BEEF-vdW run on Hf₂Mn₃Fe [R3̄m], +2.25% (101̄0) biaxial strain (remark: doubtful: the average over energy may be far from the value at the Fermi level itself, and can even change the other way) finished: D(E) averaged from about 0.2 eV below to about 0.2 eV above EF = 0.903 states/eV per atom
TM run on Ni₂Cu₂Al₃ [I4mm], -1.2% (001) biaxial strain finished: D(E) averaged from about 0.2 eV below to about 0.2 eV above EF = 0.336 states/eV per atom
SCAN run on TaV2P3 [Immm], at 3 GPa finished: D(E) averaged from about 0.2 eV below to about 0.2 eV above EF = 0.789 states/eV per atom
DFT-HSE06 run on beta-cobalt metal, uniaxially strained by -2% along [001] finished: D(E) averaged from about 0.2 eV below to about 0.2 eV above EF = 0.431 states/eV per atom, DOS spin polarization near EF = -54.03 %, largest local spin magnetic moment μ_spin = 1.976 Bohr magnetons; vs measured: Co (cubic close-packed (fcc), nanocrystalline, Fm-3m): ordered moment = 1.8 μB (film, 21.6 nm, for Co, 300 K, SQUID magnetometry)
mBEEF run on NbMoAl6 [P4/mmm], -4.5% uniaxial strain along [001] finished: D(E) averaged from about 0.2 eV below to about 0.2 eV above EF = 0.446 states/eV per atom, total energy per atom referenced to zero strain = 23.90 meV atom⁻¹, axial stress under uniaxial loading (tensile positive) = -11.46 GPa
DFT-PBEsol run on Zr2Co2Ag [Immm] finished: D(E) averaged from about 0.2 eV below to about 0.2 eV above EF = 0.914 states/eV per atom
DFT-PBEsol run on HfMnCoPt [Pmmm], -0.5% biaxial strain in the (001) plane finished: D(E) averaged from about 0.2 eV below to about 0.2 eV above EF = 0.608 states/eV per atom, mean magnitude of the group velocity on the Fermi surface = 3.709 10⁵ m/s, DOS spin polarization near EF = -65.69 %, largest local spin magnetic moment μ_spin = 3.128 Bohr magnetons, total energy per atom referenced to zero strain = 0.620 meV atom⁻¹, ⟨σ∥⟩ (tension positive) = -1.474 GPa
rMS-RPBEl run on In₂Li₂SrP₂ [R3̄m], fixed Na₂Li₂SrP₂ cell finished: D(E) averaged from about 0.2 eV below to about 0.2 eV above EF = 0.348 states/eV per atom
WC run on LaGa₂ [P6/mmm], fixed CaGa₂ cell finished: D(E) averaged from about 0.2 eV below to about 0.2 eV above EF = 0.717 states/eV per atom, mean magnitude of the group velocity on the Fermi surface = 4.059 10⁵ m/s
r2SCAN+SOC run on Ti₂InAl [P4/mmm], (100) in-plane biaxial strain of +1.6%, no out-of-plane cell relaxation finished: D(E) averaged from about 0.2 eV below to about 0.2 eV above EF = 0.757 states/eV per atom, mean magnitude of the group velocity on the Fermi surface = 3.355 10⁵ m/s, total energy per atom referenced to zero strain = 7.381 meV atom⁻¹, ⟨σ∥⟩ (tension positive) = 4.049 GPa
DFT-r2SCAN run on Nb₂InO₆ [C2/m], external pressure of 8 GPa finished: D(E) averaged from about 0.2 eV below to about 0.2 eV above EF = 0.516 states/eV per atom
DFT-r2SCAN run on Ba2MnSO6 [P4/mmm] (remark: not the ground state) finished: D(E) averaged from about 0.2 eV below to about 0.2 eV above EF = 0.110 states/eV per atom, DOS spin polarization near EF = 31.12 %, largest local spin magnetic moment μ_spin = 3.499 Bohr magnetons
TASK run on Mn4VFeTi2N2 [I4/mmm] (remark: doubtful) finished: D(E) averaged from about 0.2 eV below to about 0.2 eV above EF = 0.309 states/eV per atom, DOS spin polarization near EF = -42.07 %, largest local spin magnetic moment μ_spin = 3.121 Bohr magnetons
rev-vdW-DF2 run on TaW₇ [Cmmm] finished: D(E) averaged from about 0.2 eV below to about 0.2 eV above EF = 0.398 states/eV per atom, energy relative to the Immm phase = -0.39 meV atom⁻¹
AM05 run on gamma′-trinickel aluminide, +2% (001) biaxial strain finished: D(E) averaged from about 0.2 eV below to about 0.2 eV above EF = 0.971 states/eV per atom, mean magnitude of the group velocity on the Fermi surface = 2.285 10⁵ m/s, DOS spin polarization near EF = -35.95 %, largest local spin magnetic moment μ_spin = 0.239 Bohr magnetons; vs measured: unstrained Ni3Al (cubic Cu3Au type (L1_2), Pm-3m): ordered moment = 0.075 μB (for Ni, magnetisation)
SCAN run on Ag₅Si [P6̄2m] finished: D(E) averaged from about 0.2 eV below to about 0.2 eV above EF = 0.337 states/eV per atom
DFT-r2SCAN run on Ca₃ZnO [Pm3̄m], (110) in-plane biaxial strain of +2%, no out-of-plane cell relaxation finished: D(E) averaged from about 0.2 eV below to about 0.2 eV above EF = 0.546 states/eV per atom, total energy per atom referenced to zero strain = 6.643 meV atom⁻¹, ⟨σ∥⟩ (tension positive) = 2.313 GPa
DFT (LDA) run on AgCu₂BiSe₄ [I4̄2m] finished: D(E) averaged from about 0.2 eV below to about 0.2 eV above EF = 0.562 states/eV per atom
DFT-r2SCAN run on RuCo6 [C2/m] finished: D(E) averaged from about 0.2 eV below to about 0.2 eV above EF = 0.696 states/eV per atom, DOS spin polarization near EF = -53.14 %, largest local spin magnetic moment μ_spin = 1.895 Bohr magnetons
DFT-PBEsol run on Zn₂Gd [Fd3̄m] (remark: not the ground state) finished: D(E) averaged from about 0.2 eV below to about 0.2 eV above EF = 0.673 states/eV per atom, DOS spin polarization near EF = 23.61 %, largest local spin magnetic moment μ_spin = 6.875 Bohr magnetons
DFT-PBEsol run on rhombohedral elemental bismuth [R3̄m], uniaxially strained by +1.5% along [112̄0] (remark: doubtful: the k-mesh, or the interpolation on it, may be too coarse) finished: D(E) averaged from about 0.2 eV below to about 0.2 eV above EF = 0.112 states/eV per atom
DFT-PBEsol run on NiRh₂Ti₃ [P3̄m1], fixed NiRh₂Al₃ cell finished: D(E) averaged from about 0.2 eV below to about 0.2 eV above EF = 1.088 states/eV per atom
DFT (LDA) run on Hf₃Zr₂In₃ [Immm] finished: D(E) averaged from about 0.2 eV below to about 0.2 eV above EF = 0.827 states/eV per atom
DFT-PBEsol run on Ca2Ir4ZnGa3 [P-4m2] finished: D(E) averaged from about 0.2 eV below to about 0.2 eV above EF = 0.344 states/eV per atom
DFT (LDA) run on CoIr₅Si₃ [I4̄m2] finished: D(E) averaged from about 0.2 eV below to about 0.2 eV above EF = 0.990 states/eV per atom
optB88-vdW run on Ag2Ga3Sn [C2/m] finished: D(E) averaged from about 0.2 eV below to about 0.2 eV above EF = 0.406 states/eV per atom
DFT-HSE06 run on Hf₄C₃ [R3̄m] finished: D(E) averaged from about 0.2 eV below to about 0.2 eV above EF = 0.340 states/eV per atom
DFT-PBEsol run on Hf4Mo [R-3m], on the lattice of Ta4Mo finished: D(E) averaged from about 0.2 eV below to about 0.2 eV above EF = 1.000 states/eV per atom, GH = 64.13 GPa, Hill-averaged Young's modulus = 174.3 GPa, elastic modulus C11 = 299.5 GPa, elastic modulus C12 = 168.8 GPa, elastic modulus C13 = 150.9 GPa
mBEEF run on Y₂MnNi₄As₃ [P4̄m2] finished: D(E) averaged from about 0.2 eV below to about 0.2 eV above EF = 0.548 states/eV per atom, DOS spin polarization near EF = 6.09 %, largest local spin magnetic moment μ_spin = 3.752 Bohr magnetons
v2-sregTM run on ScHfGa [P4/nmm] finished: D(E) averaged from about 0.2 eV below to about 0.2 eV above EF = 0.800 states/eV per atom
DFT-HSE06 run on Li₇Au₂ [P3̄1m] finished: D(E) averaged from about 0.2 eV below to about 0.2 eV above EF = 0.287 states/eV per atom
DFT (LDA) run on Ti₄NiGaN₂ [P6̄m2] finished: D(E) averaged from about 0.2 eV below to about 0.2 eV above EF = 0.735 states/eV per atom